Simulation summary

When KLiH₂O₂ in Pm is calculated with PBE (remark: doubtful: it includes the strain energy of another functional's geometry), the E$_{form}$ is -1.38 eV atom⁻¹.
We ran PBE on ZnLa4HgSe8 in I-4 (-2% biaxial strain in the (001) plane) and found that its electron band mass is 0.33 mₑ.
We ran LDA on Cu in No. 227 (remark: doubtful) and found that its average volume per atom is 11.6 Å³ per atom. Experiment gives Cu (Fm-3m) a volume of 11.81 Å³/atom (diffraction).
When Pb$_3$Mn$_2$Ge$_4$O$_{14}$ in No. 150 is calculated with PBE+U, the average volume per atom is 14.2 Å³ per atom.